compound	space group	case	functional	remark	result	expt.
Pd	Fm-3m	-	DFT-r2SCAN	-	volume 14.9 Å³ per atom	volume = 14.71 Å³/atom (diffraction)
cubic antiperovskite NSbSr3	-	on the lattice of Sr3NBi	DFT-PBEsol	-	mean distance to the nearest neighbour 2.804 Å; mean distance from the Sb site to its 12 nearest neighbours 3.663 Å	-
zinc blende beryllium telluride	-	-	HSEsol	-	calculated band gap 2.54 eV	band gap = 2.8 eV (zinc blende, 300 K, indirect, optical reflection)
zinc selenide (ZnSe)	-	-1% biaxial strain in the (111) plane	DFT-PBE	-	energy relative to the unstrained cell 1.806 meV/atom; mean in-plane stress, positive in tension -1.211 GPa	-
spinel magnesium orthosilicate	-	+1.6% uniaxial strain along [001]	LAK	-	calculated band gap 6.05 eV	unstrained Mg2SiO4 (forsterite, Pnma): optical gap = 7.5 eV (single crystal, onset of absorption, possibly excitonic, band gap may be higher, optical transmission)
Fe3Ag	Pm-3m	-	DFT-PBE	-	magnetic moment 1.88 μB per atom	-
L12 Pt3Zn	Pm-3m	-	PET-OMAD-S (machine-learned potential)	without LO-TO splitting	highest zone-center phonon 192 cm⁻¹	-
CaMg2As2	P-3m1	-	DFT-PBEsol	-	highest zone-centre vibration of the computed cell 277.7 cm⁻¹	-
GaBAs2	I-42d	-	SevenNet-0 (machine-learned potential)	-	volume 18.1 Å³ per atom	-
rock salt sodium bromide	-	at 6 GPa	DFT-PBE	-	volume 22.7 Å³ per atom	NaBr (Fm-3m) at ambient pressure: volume = 26.64 Å³/atom (diffraction)
BaAlGeH	P3m1	at 8 GPa	PBE+D3(BJ)	-	volume 18.2 Å³ per atom	BaAlGeH (P3m1) at ambient pressure: volume = 21.32 Å³/atom (300 K, diffraction)
W2IrCu	Pmm2	on the lattice of W2IrPt	DFT-PBEsol	-	density of states within about 0.2 eV of the Fermi level 0.671 states/eV per atom; mean Fermi velocity 3.897 10⁵ m/s; Drude plasma energy (mean over directions) 4.802 eV; resistivity times mean free path, ρλ (mean over directions) 10.04 10⁻¹⁶ Ω m²	-
AlN2Sc	P4/mmm	-1% uniaxial strain along [110]	GW (G₀W₀@PBEsol)	-	calculated smallest direct gap 1.787 eV	-
HfTa3Al2C2	P3m1	-	DFT-PBEsol	-	lowest optical phonon at the zone centre (negative if imaginary) 61.89 cm⁻¹; resistivity from phonons at 300 K (in the basal plane) 15.97 μΩ cm; resistivity from phonons at 300 K (along c) 59.79 μΩ cm; electron-phonon coupling constant λ 0.286; electrons' mean free path at 300 K 8.782 nm	-
hcp yttrium	P63/mmc	+1.5% biaxial strain in the (11-20) plane, other dimensions held	DFT-PBEsol	-	phonon-limited resistivity at 300 K 52.9 μΩ cm	unstrained Y (P63/mmc): resistivity = 57 μΩ cm (298 K)
antifluorite rubidium telluride	-	-	DFT-PBEsol	-	shear modulus (Hill average) 5.69 GPa; Young's modulus (Hill average) 14.87 GPa; elastic constant C11 21.11 GPa; elastic constant C12 8.60 GPa; elastic constant C44 5.35 GPa	-
N2SiTi	P4/nmm	-	PET-MAD-S 1.6 (machine-learned potential)	without LO-TO splitting	highest zone-center phonon 795 cm⁻¹	-
3C-silicon carbide	F-43m	-1% uniaxial strain along [110]	DFT-PBEsol	without LO-TO splitting	highest zone-center phonon 798 cm⁻¹	unstrained SiC (3C (zinc blende), F-43m): highest zone-centre phonon = 797.5 cm⁻¹ (292 K, FTIR reflectance)
Ba3F8Sr	Pm-3m	-	GLLB-SC	-	hole mass (harmonic mean over directions) 2.278 m_e	-
titanium disulfide (TiS2)	Pbcn	-	MACE-MPA-0 (machine-learned potential)	-	volume 19.5 Å³ per atom	TiS2 (C2/m): volume = 39.12 Å³/atom (diffraction)
Si2TaTi	P4/mmm	-	DFT-r2SCAN	-	volume 14.9 Å³ per atom	-
cobalt(II) telluride (CoTe)	P63/mmc	-	DFT-PBE	-	density of states within about 0.2 eV of the Fermi level 0.908 states/eV per atom; mean Fermi velocity 3.334 10⁵ m/s	-
AgAlTi2	I4/mmm	on the lattice of Ti2CuAl	DFT-PBEsol	-	magnetic moment 0.00 μB per atom	-
L12 Ag3In	-	-	r²SCAN+D3(BJ)	-	mean Fermi velocity 12.82 10⁵ m/s	-